DFT results

Al2GaInN4 (Cm, no. 8)
functional: GGA-PBE
remark: doubtful: it includes the strain energy of another functional's geometry
energy of formation: -0.7 eV per atom

(001) rock-salt PbTe surface, 13.1 Å film
functional: PET-OMat-S (machine-learned potential)
surface energy: 0.1 J/m²

ordered Ge0.25Si0.75 (R3m, no. 160)
functional: GGA-PBEsol
energy of formation: 0.0 eV per atom

(010) Hg3Cd2Se2Te3 surface (Cm, no. 8), 6.9 Å film
functional: GGA-PBE
electron affinity: 4.3 eV

rock-salt ScP (Fm-3m), (001) surface, 10.6 Å film
functional: GGA-PBE
mean distance to the nearest neighbour: 2.617 Å
distance between the film's outermost nuclei: 8.132 Å
shortest distance between two atoms: 2.575 Å

TiZrBa2O6 (Cm, no. 8)
functional: r2SCAN0
calculated widest gap near the Fermi level: 5.088 eV
calculated gap between filled and empty levels: 5.088 eV
measured: TiZrBa2O6 (alloy, Pm-3m): band gap = 3.3 eV (diffuse reflectance)

PtTiSi2 (Pmn21, no. 31)
functional: PET-OMat-S (machine-learned potential)
energy of formation: -0.6 eV per atom

WTa (Ama2)
functional: GGA-PBEsol
volume: 17 Å³ per atom

(11-20) ordered Ga0.75Al0.25As surface (P3m1, no. 156), 6.1 Å film
functional: PBE0@PBE
electron affinity: 3.9 eV

(001) B20 MnSi surface, 9.1 Å film
functional: PET-OMat-S (machine-learned potential)
surface energy: 2.1 J/m²

BiKS2, (11-20)-oriented film, about 10 Å thick, with Ag for the outermost K
functional: GGA-PBEsol
ionization potential: 5.3 eV

(100) HfO2 surface (P42/nmc, no. 137), 10.7 Å film
functional: GGA-PBEsol
electron affinity: 2.0 eV
measured: HfO2 (phase not stated): electron affinity = 2.5 eV

(100) MoTaN surface (P4/nmm, no. 129), 4.6 Å film
functional: GGA-PBE
density of states within about 0.2 eV of the Fermi level: 0.677 states/eV per atom

InP (I-4m2, no. 119), Pb_In, under -0.5% of biaxial strain in the (001) plane, 1 in 16
functional: GGA-PBE
lattice constant a: 4.192 Å
lattice constant c: 6.059 Å
mean distance from the doped site to its 4 nearest neighbours: 2.719 Å
change in volume per atom: 1.214 %

(11-20) AlInAsSb surface (R3m, no. 160), 4.4 Å film
functional: GGA-PBE
mean distance to the nearest neighbour: 2.542 Å
distance between the film's outermost nuclei: 2.847 Å
shortest distance between two atoms: 2.454 Å

PtS2, two-dimensional structure
functional: PW91
ionization potential: 6.4 eV

rhombohedral B4C, Ga_C (2-fold site), 1 in 12
functional: rev-vdW-DF2
remark: doubtful
net spin moment of the cell: 0.023 μB
largest spin moment on one atom: 0.003 μB

NiAs-type ZrTe (P63/mmc), (10-10) surface, 6.4 Å film
functional: GGA-PBEsol
density of states within about 0.2 eV of the Fermi level: 0.391 states/eV per atom

stannite SnMnCu2S4 (I-42m, no. 121)
functional: r²SCAN
density of states within about 0.4 eV of the Fermi level: 0.079 states/eV per atom
spin polarisation near the Fermi level: 10.81 %
largest spin moment on one atom: 4.228 μB
measured: ordered moment = 4.28 μB (for Mn, at 2 K, by neutron diffraction, on a single crystal)

Bi3SbSe2Te4 (Cm, no. 8), two-dimensional structure, 1 layer
functional: GLLB-SC
calculated smallest direct gap: 1.867 eV

Hf2SnGeO8 (Immm)
functional: GGA-PBEsol
mean electron mass: 0.31 electron masses

CsCl-type RuTi, Ru_Ti^×, 32-atom cell
functional: GGA-PBE
density of states within about 0.4 eV of the Fermi level: 0.460 states/eV per atom

InGaSe2 (P-3m1), sheet, 2 layers
functional: HSE06@PBE
ionization potential: 6.1 eV

(001) ordered Si0.5Ge0.5 surface (Pmma, no. 51), 16.8 Å film, hydrogen-capped
functional: vdW-DF2
electron affinity: 4.1 eV

(11-20) NiPtRu2 surface (P3m1, no. 156), 8.1 Å film
functional: LDA
work function: 4.8 eV

ordered MoSe0.75Te1.25 (Pm, no. 6), P_Te (site 2 of 5), 20% P
functional: r2SCAN+D3(BJ)
lattice constant a: 6.179 Å
lattice constant b: 3.395 Å
lattice constant c: 12.80 Å
mean distance from the doped site to its 3 nearest neighbours: 2.396 Å
change in volume per atom: -6.306 %

HfSi4C5 (I-4, no. 82), N_C (next to 4 Si), 1 in 20
functional: GGA-PBE
substitution energy: -0.4 eV

NbSn2 (Fddd), (010) surface, 9.9 Å film
functional: GGA-PBE
surface energy: 1.1 J/m²

PdCs2Cl4 (P4/mmm, no. 123), Ga_Pd, 1 in 4
functional: GGA-PBEsol
substitution energy: -0.7 eV

CoPtSi4 (P4/mmm), (101) surface, 9.6 Å film
functional: GGA-PBE
work function: 5.0 eV

(010) PdTeSe surface (C2/m, no. 12), 4.0 Å film
functional: PET-OMat-S (machine-learned potential)
surface energy: 0.3 J/m²

TiZr2HfSi8 (Cm, no. 8), v_Si^× (site 7 of 8), 36-atom cell, from the pure elements
functional: r²SCAN
defect formation energy: 1.3 eV